zeta-V<sub>2</sub>O<sub>5</sub>; r2SCAN+rVV10; formation energy from the elements: -2.48 eV atom⁻¹ [lab value: V2O5 (Pmmn): formation enthalpy -370.6 kcal/mol (298.15 K)]
rhombohedral CaSb<sub>2</sub>S<sub>4</sub> (R-3m, #166); r2SCAN, of the electrons alone, at long wavelengths; n: 3.038; birefringence: 0.839
L-Mg<sub>2</sub>NF; hybrid DFT (HSE06); theoretical smallest direct gap: 3.67 eV
tetragonal Ru<sub>2</sub>KAs<sub>2</sub> (I4/mmm, #139); r2SCAN+rVV10; spin polarization of the current (negative for minority spin): 0.0 %; rms group velocity of electrons at the Fermi energy: 4.69 10⁵ m/s; lowest plasma frequency ω<sub>p</sub> along any direction: 2.16 eV; ρ × λ: 18.0 10⁻¹⁶ Ω m²; ρ × λ (best axis): 13.7 10⁻¹⁶ Ω m²; worst-axis ρλ product: 49.3 10⁻¹⁶ Ω m²
SrZnOSe (P63mc); hybrid DFT (HSE06); theoretical smallest direct gap: 3.19 eV
alpha-MgCl2 (R-3m); r2SCAN+rVV10; volumetric mass density: 2.38 g/cc; energy relative to competing phases: -1063 meV atom⁻¹; atomization energy per atom: 3.71 eV atom⁻¹ [lab value: density 2320 kg/m³ (hexagonal, 298 K), cohesive energy 246.88 kcal/mol (single crystal, atomization enthalpy at 298.15 K)]
orthorhombic InCl (Cmcm, #63); r2SCAN+rVV10, averaged at 300 K; average hole effective mass: 0.36 m_0
rhombohedral Nb<sub>3</sub>C<sub>2</sub>S<sub>2</sub> (R-3m, #166); DFT (r2SCAN); formation energy from the elements: -0.89 eV atom⁻¹
LiPSe2 (Pc); DFT (r2SCAN); magnetic moment per atom: 0.00 μB/atom
Ca2SnAsBr5 (P3m1, no. 156); r2SCAN+rVV10 (remark: or more); m*<sub>e</sub> along the heaviest axis: 50 m_0; m<sub>h</sub>* along the heaviest direction: 50 m_0
Ru3B4 (P63/mmc); phonons alone in r2SCAN, at 300 K; electronic mean free path ℓ at T = 300 K calculated with r²SCAN: 21.9 nm
montroydite (HgO) (Pnma, #62); r2SCAN+D4; atomic volume: 16.4 Å³/atom [lab value: volume 16.07 Å³/atom (diffraction)]